[HSE06] V2Mn3 (Fmmm, No. 69): cell volume per atom = 11 Å^3/atom
[PBEsol] ordered PbS0.75Se0.25 (I4/mmm, No. 139): cell volume per atom = 26 Å^3/atom
[r2SCAN+D4] Ga3AlPAs3 (Pmm2, No. 25) (remark: without LO-TO splitting): highest-frequency Γ mode without LO–TO splitting = 425 cm^-1
[mBEEF] PbBr2 (P3m1, No. 156): theoretical minimum direct energy gap = 3.126 eV [measured: PbBr2 (Pnma): band gap 4.23 eV (from exciton spectrum)]
[r2SCAN] hexagonal-diamond Ge, -1.2% biaxial strain in the (11-20) plane: cell volume per atom = 22 Å^3/atom [measured: unstrained Ge (Fd-3m): volume 22.63 Å³/atom (diffraction)]
[AM05] Sr2CuPdAl6 (Amm2): formation energy from the elements = -0.4 eV atom⁻¹
[MS1] ZrW3Se7Te (P3m1, No. 156): density of states within about 0.4 eV of the Fermi energy = 0.171 states/eV per atom
[r2SCAN] CaPdPtGa2 (I-4m2), on the lattice of CaPdCuGa2: avg. NN distance r_NN = 2.642 angstrom, average distance from the Pt site to its 4 nearest neighbors = 2.484 angstrom
[PET-OMat-S (machine-learned potential)] CdAs2 (I4_122, No. 98), -1.6% uniaxial strain along [110]: cell volume per atom = 26 Å^3/atom
[r2SCAN] LiH2I (Pmmn, No. 59) (remark: doubtful: it includes the strain energy of another functional's geometry): formation energy from the elements = -0.7 eV atom⁻¹
[PBEsol+U] ZnMoO4 (I41/a): cell volume per atom = 11 Å^3/atom [measured: ZnMoO4 (P-1): volume 14.27 Å³/atom (diffraction)]
[HSE06] In4NPSbAs (I-4, No. 82): theoretical minimum direct energy gap = 0.263 eV
[r2SCAN] LaAuAs (P3m1, No. 156): cell volume per atom = 24 Å^3/atom
[rev-vdW-DF2] Ca6Cu2AuBi3 (Immm, No. 71): formation energy from the elements = -0.6 eV atom⁻¹
[PBEsol] Ca3Be2Cu2As4 (P-3m1, No. 164): softest optical mode frequency at q = 0 (negative if unstable) = 52.23 cm^-1
[LDA] ScMgPd6 (P4/mmm, No. 123): formation energy from the elements = -0.7 eV atom⁻¹